| compound | space group | case | experimental value | functional | remark | result |
|---|---|---|---|---|---|---|
| hexagonal MoRuAl | P-6m2 | - | - | MACE-MPA-0 (machine-learned potential) | without LO-TO splitting | top optical phonon 303 cm⁻¹ |
| cubic FeNiSn | F-43m | - | - | PBEsol+DMFT | - | calculated band gap 0.0 eV |
| Ag6ZnGa | P4/mmm | - | - | HISS | - | calculated band gap 0.0 eV |
| monoclinic Cu2B2S3Se | Pc | +1.5% uniaxial strain along [100] | - | HSE06 hybrid DFT | - | onset of strong absorption (10 per μm) 3.749 eV; reflectance at 589 nm 23.35 %; refractive index at 589 nm 2.870; extinction coefficient at 589 nm 0.000; refractive index at 193 nm 2.057; extinction coefficient at 193 nm 1.510 |
| trigonal Ga3AlSe3S | P3m1 | - | - | r²SCAN+rVV10 | - | onset of strong absorption (10 per μm) 3.141 eV; reflectance at 589 nm 23.75 %; refractive index at 589 nm 2.901; extinction coefficient at 589 nm 0.037; refractive index at 193 nm 1.931; extinction coefficient at 193 nm 2.212 |
| orthorhombic CdGePSb | I2_12_12_1 | on the lattice of CdGePAs | - | HSE06 hybrid DFT | - | calculated smallest direct gap 0.929 eV |
| Nb2WReS8 | Pmm2 | - | - | DFT-LDA | - | density of states within about 0.4 eV of the Fermi level 0.474 states/eV per atom |
| C2H4P4 | Cc | - | - | PBEsol+D3 | doubtful: it includes the strain energy of another functional's geometry | energy of formation 0.2 eV per atom |
| Sr2FeMoSe6 | Fm-3m | - | - | DFT (PBEsol) | - | net moment 0.5 μB per atom |
| monoclinic In2S3 | Cc | -4.5% uniaxial strain along [010] | - | HSE06 hybrid DFT | - | longest distance from S to its first shell of neighbours 2.740 Å; mean transverse strain 2.025 % |
| K5PdAgO2 | P4/mmm | +2% uniaxial strain along [001] | - | MACE-MPA-0 (machine-learned potential) | - | energy relative to the unstrained cell 1.606 meV/atom; uniaxial stress, positive in tension 0.787 GPa |
| orthorhombic Fe2Pt2Ni3 | Cmmm | +1% uniaxial strain along [100], other dimensions held | - | PBEsol+DMFT | - | largest lasting moment of a d shell in the paramagnet 2.250 μB; largest instantaneous moment of a d shell 2.610 μB |
| ZnCd2Sn3O6 | P4mm | at 4 GPa | - | rev-vdW-DF2 | - | volume 15 Å³ per atom |
| hexagonal Ti4AlGeC2 | P-6m2 | - | - | DFT (PBEsol) | - | lowest optical phonon at the zone centre (negative if imaginary) 104.1 cm⁻¹ |
| tetragonal YCuNiGe2 | I-4m2 | - | - | MACE-MPA-0 (machine-learned potential) | - | elastic constant C44 55.04 GPa; Poisson's ratio (Hill average) 0.305; longitudinal speed of sound in a polycrystal 4.919 km/s; transverse speed of sound in a polycrystal 2.606 km/s; elastic Debye temperature 339.6 K |
| LiAg3Cd2Ge2S4Se4 | C2 | - | - | HSE06 hybrid DFT | - | calculated smallest direct gap 1.379 eV |
| monoclinic RuAsS | P2_1 | on the lattice of RuAsSe | - | r2SCAN meta-GGA | - | mean distance to the nearest neighbour 2.403 Å; mean distance from the S site to its 4 nearest neighbours 2.456 Å |
| tetragonal Mn2GeAl | P4/mmm | - | - | HSE06 hybrid DFT | doubtful: it includes the strain energy of another functional's geometry | energy of formation 0.4 eV per atom |
| monoclinic TaCoTe2 | P2_1/c | - | - | rev-vdW-DF2 | - | density of states within about 0.4 eV of the Fermi level 0.753 states/eV per atom |
| monoclinic La4GeAsSe2 | P2/m | - | - | r2SCAN meta-GGA | - | volume 30 Å³ per atom |
| monoclinic C4H12Br4CuN2 | C2/c | - | - | r²SCAN+D4 | - | largest spin moment on one atom 0.499 μB |
| Ag2SrSnSe4 | I-42m | - | - | r2SCAN meta-GGA | - | density of states within about 0.2 eV of the Fermi level 0.018 states/eV per atom |
| Be2CuAlTe4 | I-42m | - | - | r2SCAN meta-GGA | - | calculated smallest direct gap 2.024 eV |
| orthorhombic AlSeCl | Pmmn | - | AlSeCl (monoclinic, P21/m): density 2.43 g/cm³ | HSE06+D3 | - | lattice constant a 3.470 Å; lattice constant b 5.142 Å; lattice constant c 7.406 Å; density 3.554 g/cm³; mean distance to the nearest neighbour 2.398 Å; shortest distance from Cl to its first shell of neighbours 2.358 Å |
| triclinic C2H8ClN5O | P-1 | -1.5% uniaxial strain along [001] | unstrained C2H8ClN5O (P-1): volume 9.67 Å³/atom (120 K, diffraction) | r²SCAN+D4 | - | volume 9 Å³ per atom |
| 36H-SiC | - | -2.25% biaxial strain in the (0001) plane, other dimensions held | unstrained SiC (3C, F-43m): smallest direct gap 6.0 eV (298 K) | GFN1-xTB (tight binding) | - | calculated smallest direct gap 2.918 eV |
| orthorhombic In2B2N3As | Imm2 | - | - | PET-OMat-S (machine-learned potential) | - | energy of formation 0.1 eV per atom |
| tetragonal BaAlTe2F | P4/mmm | - | - | r2SCAN meta-GGA | - | bulk modulus 53 GPa |
| Ga2S3 | Cm | +0.8% uniaxial strain along [001] | - | r2SCAN meta-GGA | - | mean transverse strain -0.149 % |
| rhombohedral Ru3Ir2Cu2 | R-3m | - | - | r2SCAN meta-GGA | - | volume 13 Å³ per atom |
| tetragonal Ba2HfTaO6 | P4/mmm | +1% biaxial strain in the (110) plane | - | BEEF-vdW | - | volume 15 Å³ per atom |
| Ta2PdSi2 | P4/mbm | - | - | SevenNet-l3i5 (machine-learned potential) | - | energy of formation -0.5 eV per atom |